First-principles data

* GeSiO4 [I41md], (110) surface, 4.3 Å film: DFT (LDA) valence band maximum below the vacuum level 9.0 eV
* Cd3S2Te [P-3m1], (11-20) facet, d_slab = 4.0 Å: DFT-r2SCAN valence band maximum below the vacuum level 6.0 eV
* K2PdCl6 (potassium hexachloropalladate(IV)) [Fm-3m], S(Cl) defect, 16.7% S substitution: DFT-HSE06 calculated E_gap (HOMO-LUMO) 0.000 eV
* ScAlO3 (scandium aluminate) [R3c]: rigid-ion Morse (force field) bulk modulus B0 211 GPa; vs observed: ScAlO3 (orthorhombic perovskite, Pnma): bulk modulus 218 GPa (298 K)
* HfSnS2Se2 [Pm]: DFT (LDA) (remark: doubtful: it includes the strain energy of another functional's geometry) formation energy from the elements -0.9 eV atom⁻¹
* cadmium gallate spinel, neutral V(O) defect, supercell of 28 atoms: HSE06@PBE calculated widest band gap in the vicinity of the Fermi level 1.400 eV, calculated E_gap (HOMO-LUMO) 1.400 eV; vs observed: undoped CdGa2O4 (Fd-3m): band gap 3.5 eV (powder, diffuse reflectance)
* ScSbSTe2, two-dimensional structure: DFT-PBE cell parameter a 4.109 Å, thickness t measured between outermost atomic centres 6.802 Å
* HfTaC2 [P4/mmm]: SCAN D(E) averaged from about 0.4 eV below to about 0.4 eV above EF 0.229 states/eV per atom
* wurtzite InN [P63mc], (11-20) surface, 9.0 Å film: LAK valence band maximum below the vacuum level 5.6 eV
* CdZnS2 [P3m1], (11-20) facet, d_slab = 8.0 Å: DFT-PBE average nearest-neighbor distance 2.361 Å, slab thickness d between the centres of the outermost atoms 6.628 Å, minimum interatomic distance 2.272 Å
* FeSb2 (iron diantimonide) [Pnnm], (010) facet, d_slab = 13.0 Å: DFT-PBE D(E) averaged from about 0.2 eV below to about 0.2 eV above EF 0.824 states/eV per atom, spin polarisation in the vicinity of the Fermi level -28.25 %, largest atomic spin magnetic moment 1.980 μ_B
* In2GaSb3 [Imm2], (010) facet, d_slab = 6.8 Å: DFT-PBE (remark: doubtful: the gap is so narrow that the bands may be crossed or inverted) calculated Eg^dir 0.451 eV
* Ta3NbW2C6 [P-62m]: r2SCAN+rVV10 (remark: doubtful: it includes the strain energy of another functional's geometry) mixing enthalpy with respect to P-6m2 TaNbC2 and P-6m2 TaWC2 18.29 meV atom⁻¹
* Ga2TeSe [P3m1]: PBE+D3 calculated band gap 0.3 eV; vs observed: GaTe0.5Se0.5 (alloy, monoclinic, C2/m): band gap 1.8 eV (nanostructure, photoluminescence)
* Ti3Ta3Al2C4 [P-3m1]: DFT-PBE D(E) averaged from about 0.4 eV below to about 0.4 eV above EF 0.309 states/eV per atom
* Mg2Hg [Pnma], (100) facet, d_slab = 9.2 Å: DFT-PBEsol surface energy σ 0.8 J m⁻²
* W2MoGeSi5 [Fmm2], neutral Ge(W) defect, 27-atom supercell, referenced to the pure elements: DFT (LDA) E_f 4.9 eV
* In2GaP3 [P3m1], (11-20) facet, d_slab = 4.1 Å: DFT-PBEsol calculated band gap 1.8 eV
* CoCu3 [Cmcm]: DFT-PBE D(E) averaged from about 0.4 eV below to about 0.4 eV above EF 0.723 states/eV per atom, spin polarisation in the vicinity of the Fermi level -55.94 %, largest atomic spin magnetic moment 1.529 μ_B
* Co3NiSi4 [R3], Pt(Ni) defect, on 1 of 4 sublattice sites: DFT-r2SCAN D(E) averaged from about 0.4 eV below to about 0.4 eV above EF 0.332 states/eV per atom
* Si3C2Ge [P3m1]: DFT-PBEsol formation energy from the elements 0.4 eV atom⁻¹
* TlAs [F-43m], (110) facet, d_slab = 13.5 Å: DFT-PBEsol valence band maximum below the vacuum level 4.6 eV
* AgTaS3 [Cmcm], (110) facet, d_slab = 13.2 Å: DFT-PBE valence band maximum below the vacuum level 5.6 eV
* InGaN2 [P3m1]: HSE06@PBE calculated band gap 1.4 eV; vs observed: In0.5Ga0.5N (alloy, wurtzite, P63mc): band gap 1.75 eV (film, 295 K, optical absorption)